1. trigonal W2SnS6 (P3m1, No. 156), -2% isotropic strain within the (0001) plane: r2SCAN+D3(BJ) perpendicular strain ε_⊥ along the (0001) normal 0.835 %
2. orthorhombic VPd2 (Immm, No. 71), -2% isotropic strain within the (010) plane: PBEsol V/N 13.6 Å^3/atom; vs measured: unstrained VPd2 (Immm): volume = 14.18 Å³/atom (diffraction)
3. trigonal MgMn5Te6 (P3m1, No. 156): r2SCAN hole effective mass (harmonic mean over directions) 0.336 m_0, maximum atom-resolved spin moment 4.483 Bohr magnetons
4. W (Pm-3n), -0.5% uniaxial strain along [110]: spline MEAM (force field) V/N 15.9 Å^3/atom; vs measured: unstrained W (Pm-3n): volume = 16.42 Å³/atom (diffraction)
5. tetragonal Sc4In3N7 (I4/mmm, No. 139), I4/mmm-type order, 57% pairs of dissimilar atoms: PBEsol electron effective mass m* 0.29 m_0
6. MoMn2Al5 (I4/mmm): SCAN+rVV10 D(E) averaged from about 0.2 eV below to about 0.2 eV above E_F 0.426 states/eV per atom, spin polarization near E_F 15.58 %, maximum atom-resolved spin moment 2.782 Bohr magnetons
7. tetragonal MnPt4Fe5 (P4/m, No. 83): SevenNet-0 (machine-learned potential) lowest zone-center optical phonon frequency (negative if imaginary) -52.03 1/cm
8. hexagonal K2AgCuTe2 (P-6m2, No. 187): mBEEF V/N 30.9 Å^3/atom
9. rhombohedral MgSn2As2 (R-3m, No. 166): PBEsol D(E) averaged from about 0.2 eV below to about 0.2 eV above E_F 0.264 states/eV per atom, Voigt–Reuss–Hill shear modulus 28.99 GPa, aggregate Young's modulus Y (VRH) 73.81 GPa, elastic modulus C11 99.97 GPa, elastic modulus C12 38.95 GPa, elastic modulus C13 35.80 GPa
10. trigonal Sn5Se7 (P-3m1, No. 164): r2SCAN+rVV10 computed E_gap 0.00 eV
11. monoclinic Cs2UO2Cl4 (C2/m, No. 12): r2SCAN lowest zone-center optical phonon frequency (negative if imaginary) 35.87 1/cm, direction-averaged optical dielectric constant 2.763, static refractive index n(0) averaged over directions 1.662; vs measured: refractive index = 1.608 (at 589 nm, least principal value)
12. tetragonal Hg4S2SeTe (P-4m2, No. 115): r2SCAN Voigt–Reuss–Hill shear modulus 8.61 GPa, aggregate Young's modulus Y (VRH) 24.43 GPa, elastic modulus C11 75.46 GPa, elastic modulus C12 32.08 GPa, elastic modulus C13 45.15 GPa, elastic modulus C33 59.21 GPa
13. orthorhombic NbIrCo2 (Amm2, No. 38): mBEEF computed E_gap 0.00 eV
14. tetragonal Ir2PtPd (P4/mmm, No. 123): PBEsol incompressibility 313 GPa
15. Mg4IrPtAl2 (P-6m2), -1% biaxial strain in the (0001) plane: PET-OMAD-S (machine-learned potential) ΔE vs. the undeformed cell 2.446 meV per atom, ⟨σ_∥⟩ (tension positive) -2.256 GPa
16. orthorhombic Cu3BrI2 (Imm2, No. 44): PBEsol (remark: doubtful) static ε_r 8.1
17. Ba3In2Bi4 (C2/m), +1% uniaxial strain along [001]: r2SCAN unit-cell parameter a 18.01 Å, lattice constant b 4.887 Å, c 8.491 Å, theoretical density 6.940 g/cm³, nearest-neighbor distance averaged over all atoms 3.202 Å, minimum first-shell coordination distance d_min of In 2.967 Å
18. tetragonal SrSnO3, ε_[110] = -1.2%, uniaxial: r2SCAN median optical transition energy 9.595 eV, ΔE vs. the undeformed cell 1.551 meV per atom, σ_uniaxial (tensile > 0) -2.900 GPa
19. tetragonal VAs (I41md, No. 109): r2SCAN+rVV10 reflectance R at λ = 589 nm 48.19 %, refractive index at 589 nm 3.561, optical extinction coefficient at a wavelength of 589 nm 2.586, refractive index at 193 nm 1.718, optical extinction coefficient at a wavelength of 193 nm 2.961
20. Bi2YS4Cl (C2/m): LAK computed E_gap 2.39 eV
21. tetragonal YbPd2Pt (P4/mmm, No. 123): r2SCAN (remark: doubtful) c 4.017 Å, nearest-neighbor distance averaged over all atoms 2.871 Å, minimum first-shell coordination distance d_min of Yb 2.871 Å
22. trigonal HfTaSe4 (P-3m1, No. 164): v2-sregTM computed E_gap 0.00 eV
23. CsTl2OCl (P4/mbm): r2SCAN D(E) averaged from about 0.4 eV below to about 0.4 eV above E_F 0.106 states/eV per atom
24. WFe6Ir (P4/mmm): PBEsol (remark: doubtful) spin-orbit-induced magnetic anisotropy energy (positive for an easy axis) -0.830 meV per atom, K_MCA (> 0 for an easy axis) -11.07 MJ/m³
25. Ta8Mo (I4/mmm): PBEsol D(E) averaged from about 0.2 eV below to about 0.2 eV above E_F 1.148 states/eV per atom, Voigt–Reuss–Hill shear modulus 74.29 GPa, aggregate Young's modulus Y (VRH) 199.8 GPa, elastic modulus C11 315.0 GPa, elastic modulus C12 165.9 GPa, elastic modulus C13 160.6 GPa
26. HfMn2As2 (I4/mmm), +0.5% biaxial strain in the (110) plane: r2SCAN perpendicular strain ε_⊥ along the (110) normal -0.593 %
27. cubic IrRuZnGa (F-43m, No. 216): PBEsol theoretical density 13.26 g/cm³, nearest-neighbor distance averaged over all atoms 2.592 Å, unit-cell parameter a 5.987 Å, mean distance d_avg of the 8 nearest atoms from the Ru site 2.592 Å
28. trigonal Cd5Hg3S8 (P3m1, No. 156): PET-OMat-S+D3(BJ) (machine-learned potential) Voigt–Reuss–Hill shear modulus 15.53 GPa, aggregate Young's modulus Y (VRH) 42.75 GPa, elastic modulus C11 79.20 GPa, elastic modulus C12 50.31 GPa, elastic modulus C13 42.61 GPa, elastic modulus C33 88.22 GPa
29. orthorhombic Ir3Ni2GeSi4 (Amm2, No. 38): PBEsol ΔE_f -0.36 eV atom⁻¹
30. LaInHgS3 (Cmcm), +1% uniaxial strain along [100]: r2SCAN V/N 28.5 Å^3/atom
31. rhombohedral Pb4SnSe2Te3 (R-3m, No. 166), +2.25% isotropic strain within the (0001) plane: HSE06 V/N 32.6 Å^3/atom
32. monoclinic Pb2H7NS (Cc, No. 9): B1WC computed E_gap 2.19 eV